Calculated properties

Zr5Al2C3 (R-3m) by GGA-PBEsol → mean atomic volume 16.2 Å³ per atom
hexagonal lanthanum oxide (P-3m1, trigonal), at 6 GPa by GGA-PBEsol → frequency of the lowest Γ-point optical mode (negative values denote imaginary frequencies) 112.4 cm^-1, mean clamped-ion dielectric constant 4.956; vs experiment: La2O3 (P-3m1) at ambient pressure: electronic permittivity 4 (refractive index squared)
ordered Zr0.25Ti0.75O2 (C222, orthorhombic), +0.5% uniaxial strain along [010] by GGA-PBE → unit cell dimension a 5.440 Å, b lattice parameter 10.08 Å, c-axis length 5.448 Å, theoretical density 4.034 g/cm³, mean nearest-neighbour distance 1.955 Å, smallest first-neighbour distance of titanium 1.925 Å
In2GaP3 (I-4m2), -3% biaxial strain in the (001) plane by r²SCAN → mean atomic volume 23.1 Å³ per atom
VHfO4 (R-3m, rhombohedral) by MACE-MPA-0 (machine-learned potential) → mean atomic volume 10.1 Å³ per atom
ordered Hf0.5Ti0.5O2 (P21212, orthorhombic), +1.5% shear strain between [100] and [010] by HSE → computed smallest valence-to-conduction band gap at the same k-point 4.297 eV
Cu6Sn5 (C2/c), -1% biaxial strain in the (001) plane by GGA-PBEsol → maximum distance from Sn to its first-shell neighbors 2.857 Å, εzz (z normal to the (001) plane) 0.915 %
Ni3RuSi4 (Pm, monoclinic), +0.5% biaxial strain in the (001) plane by GGA-PBE → computed band gap Eg 0.00 eV
WMoO6 (P4mm), -1% biaxial strain in the (001) plane by HSE06@PBE → computed band gap Eg 1.81 eV
Ga2PAs (P3m1), on the lattice of In2PAs by GGA-PBEsol → mean nearest-neighbour distance 2.565 Å, average of the 4 shortest interatomic distances from the Ga site 2.591 Å
ordered Hg0.5Zn0.5Cl2, sheet by r²SCAN+rVV10 → valence band maximum below the vacuum level 7.81 eV
SiO2 (silica) (Ima2, orthorhombic) by GLLB-SC → computed band gap Eg 10.33 eV; vs experiment: SiO2 (phase not stated): band gap 9.0 eV (indirect)
Ge (germanium) (R-3, rhombohedral), at 8 GPa by GGA-PBE → mean atomic volume 19.5 Å³ per atom; vs experiment: Ge (Fd-3m) at ambient pressure: volume 22.64 Å³/atom (298 K, diffraction)
ReB2 (rhenium diboride) (Pmmn, orthorhombic) by GGA-PBE (remark: doubtful: it includes the strain energy of another functional's geometry) → ΔEf -0.36 eV atom⁻¹
ZrWS4, sheet by HSE (remark: doubtful: this k-mesh is coarse for a metal) → work function 5.36 eV
Y3Sc2N5 (R-3m) by vdW-DF-cx (remark: doubtful: it includes the strain energy of another functional's geometry) → ΔEf -1.99 eV atom⁻¹
Li2Ag3 (I4/mmm), +0.8% biaxial strain in the (001) plane by GGA-PBEsol → unit cell dimension a 3.237 Å, c-axis length 14.80 Å, theoretical density 7.226 g/cm³, mean nearest-neighbour distance 2.690 Å, smallest first-neighbour distance of lithium 2.679 Å, maximum distance from Li to its first-shell neighbors 3.237 Å
AgNaF2 (R-3m) by PBE+D3 (remark: doubtful) → hole effective mass (harmonic mean over directions) 4.882 mₑ
Ca3WO6 (tricalcium tungstate) (R-3, rhombohedral), at 4 GPa by GGA-PBEsol → frequency of the lowest Γ-point optical mode (negative values denote imaginary frequencies) 100.1 cm^-1, mean clamped-ion dielectric constant 4.072, isotropically averaged refractive index n(λ → ∞) 2.018, birefringence n∥ − n⊥ relative to the optic axis -0.048
HfZrNi2Si4 (Pm), +3% biaxial strain in the (001) plane by LDA → unit cell dimension a 5.276 Å, b lattice parameter 3.931 Å, c-axis length 5.408 Å, theoretical density 7.395 g/cm³, mean nearest-neighbour distance 2.452 Å, smallest first-neighbour distance of nickel 2.347 Å
A15 Ti3Sb by GGA-PBE → theoretical density 6.198 g/cm³, mean nearest-neighbour distance 2.687 Å, unit cell dimension a 5.220 Å, average of the 14 shortest interatomic distances from the Ti site 3.033 Å; vs experiment: a = 5.22 Å (A15)
ordered ZnSe0.2Te0.8 (R3m, rhombohedral) by PBE+D3 → conduction-band effective mass 0.10 mₑ
TaAs (tantalum arsenide) (I41md, tetragonal) by GGA-PBEsol → theoretical density 12.44 g/cm³, mean nearest-neighbour distance 2.597 Å, unit cell dimension a 3.432 Å, c-axis length 11.60 Å, average of the 6 shortest interatomic distances from the Ta site 2.603 Å; vs experiment: a = 3.437, c = 11.656 Å (NbAs type)
MgPb2Se2Te (Imm2) by GGA-PBEsol → ΔEf -0.64 eV atom⁻¹
WSnO5 (Pm, monoclinic), +2.4% uniaxial strain along [001] by GGA-PBEsol → computed smallest valence-to-conduction band gap at the same k-point 0.792 eV
cubic Li3Bi (Fm-3m) by GGA-PBEsol → frequency of the lowest Γ-point optical mode (negative values denote imaginary frequencies) 167.9 cm^-1
AlGa3InN5 (P1, triclinic), P1 order with 80% unlike pairs by LDA (remark: doubtful: it includes the strain energy of another functional's geometry) → E − E(Cm ordering) -2.621 meV/atom
CrNbO4 (chromium niobate) (Cmmm, orthorhombic) by GGA-PBE → frequency of the lowest Γ-point optical mode (negative values denote imaginary frequencies) -100.4 cm^-1
Pt5La (P6/mmm, hexagonal) by GGA-PBEsol (remark: doubtful) → density of states N(E) averaged over approximately EF ± 0.2 eV 0.632 states/eV per atom
InNiPdSn (P3m1), on the lattice of AgNiPdSn by GGA-PBEsol → mean nearest-neighbour distance 2.555 Å, average of the 12 shortest interatomic distances from the In site 2.967 Å
ordered Al0.5Sc0.5N (P4/mmm, tetragonal) by SevenNet-l3i5 (machine-learned potential) → mean atomic volume 10.2 Å³ per atom
SnGe4Si (Imm2, orthorhombic), -2% biaxial strain in the (001) plane by GGA-PBEsol → mean atomic volume 23.7 Å³ per atom